DFT results

We ran r²SCAN on BeMoN2 [P63mc] and found that its net magnetization is 0.00 μB per atom.
When MgSr₃Si₈ [P3̄m1, no. 164] is calculated with r²SCAN, the theoretical density is 2.94 g/cm3, the energy relative to competing phases is 91 meV atom⁻¹ and the cohesion energy is 3.96 eV per atom.
When HfRhAg₃O₅ [Cc, no. 9] is calculated with r²SCAN, the volume is 14.0 Å³/atom.
We ran r²SCAN on Al₂HfNd [P2₁/m, no. 11] (remark: 4f levels left out) and found that its theoretical Eg is 0.00 eV.
We ran r²SCAN on GaNb₆Ca [P4/nmm, no. 129] and found that its volume is 19.4 Å³/atom.
We ran r²SCAN on CuPtTa [Pnma, no. 62] and found that its theoretical density is 16.32 g/cm3, its energy relative to competing phases is 30 meV atom⁻¹, its cohesion energy is 6.28 eV per atom and its D(EF) is 0.40 per eV per atom.
When Ca7LaCo8N8 [P-4m2] (double counting: fixed, bands: r2scan, kelvin: 600) is calculated with r²SCAN+DMFT at 600 K with a fixed double counting, the magnetic-ion character at the poorer band edge in DMFT, set to 0 if gapless or if a wide band determines the gap is 0.00 %.
When Cu₃AsP [Cmcm, no. 63] is calculated with r²SCAN+rVV10, the net magnetization is 0.00 μB per atom.
We ran r²SCAN+U on In2CrO3 [Pm] and found that its volume is 14.4 Å³/atom.
We ran HSE06 on AlAu₆Cu₂ [P4₂/mnm, no. 136] and found that its theoretical Eg is 0.00 eV.
We ran r²SCAN on PtPdRh₂Mn₄ [I4/mmm, no. 139] and found that its highest magnetic moment on any atom is 3.96 Bohr magnetons, its magnetization is 0.00 T, its absolute DOS spin polarization at EF is 0.00 % and its ferromagnetic stabilization energy relative to the lowest competing magnetic order is -26.5 meV per magnetic atom.
We ran r²SCAN on NbYTlO₂ [P3, no. 143] and found that its theoretical density is 7.70 g/cm3, its energy relative to competing phases is 156 meV atom⁻¹, its cohesion energy is 5.89 eV per atom and its D(EF) is 0.29 per eV per atom.
When FeMnF₆ [C2/c, no. 15] is calculated with r²SCAN+U, the E_form is -2.66 eV per atom.
When TiHf₂Li₄S₆ [P2₁/m, no. 11] is calculated with r²SCAN, the volume is 16.5 Å³/atom.
We ran PBE0 on LaRb₃F₆ [P2₁/c, no. 14] and found that its volume is 22.8 Å³/atom.
We ran r²SCAN+rVV10 on the (120) Au₂LaNaAs₂ surface [Pnnm, no. 58] and found that its surface energy σ is 0.89 J/m².
When Ga₃Ca₃As₄ [C2/m, no. 12] is calculated with r²SCAN, the volume is 23.9 Å³/atom.
When VMn₂O₅ [C2/c, no. 15] is calculated with r²SCAN+U, the largest altermagnetic splitting between spin-up and spin-down bands is 0.27 eV, the average AM spin splitting is 0.080 eV and the energy of the lowest non-altermagnetic order relative to the lowest altermagnetic order is 4.3 meV per magnetic atom.
We ran r²SCAN+U on Ti3SiO8 [P-421m] and found that its E_form is -3.18 eV per atom.
We ran r²SCAN+rVV10 on SnCd₂Sc [P4/mmm, no. 123] and found that its net magnetization is 0.00 μB per atom.
We ran r²SCAN with spin-orbit coupling in second variation on BiSnMn₂ [Pnma, no. 62] and found that its r2SCAN m_orb at the site with the largest local moment is 0.033 Bohr magnetons.
When PtNiZnMgS₄ [P4₂nm, no. 102] is calculated with r²SCAN, the net magnetization is 0.00 μB per atom.
When ZrCuBa₂N₃ [Cmce, no. 64] is calculated with r²SCAN, the net magnetization is 0.00 μB per atom.
We ran r²SCAN on Al₂Cu₂NbSc [I4̄2d, no. 122] and found that its theoretical density is 5.13 g/cm3, its energy relative to competing phases is 219 meV atom⁻¹, its cohesion energy is 4.46 eV per atom and its D(EF) is 0.02 per eV per atom.
When MnCrAsF [Pmmn, no. 59] is calculated with r²SCAN+rVV10, the E_form is -1.11 eV per atom.
We ran PBEsol on Mn₂CrSiC [Cmcm, no. 63] and found that its theoretical density is 6.66 g/cm3, its energy relative to competing phases is 82 meV atom⁻¹ and its D(EF) is 0.67 per eV per atom.
When CrSe (P63/mmc) is measured, the volume is 17.69 Å³/atom (diffraction). We ran r²SCAN on CrSe [I4/mmm, no. 139] and found that its volume is 23.0 Å³/atom.
We ran r²SCAN on Sn₂Sr [P3̄m1, no. 164] and found that its volume is 33.1 Å³/atom.
In experiments on TcSrO3 (perovskite, Pnma), the ordered moment is 1.9 μB (powder, for Tc, earlier experiment). When TcSrO₃ [C2/c, no. 15] is calculated with r²SCAN, the highest magnetic moment on any atom is 1.47 Bohr magnetons, the magnetization is 0.00 T and the ferromagnetic stabilization energy relative to the lowest competing magnetic order is -258 meV per magnetic atom.
When Ni₅La₁₂Ca₃N₁₅ [P2, no. 3] is calculated with r²SCAN, the volume is 17.3 Å³/atom.
We ran r²SCAN+rVV10 on Rh₃MnSb₄ [Pbam, no. 55] and found that its volume is 19.6 Å³/atom.
When W3Te2S12 [P1] is calculated with r²SCAN+D4, the theoretical Eg is 0.98 eV.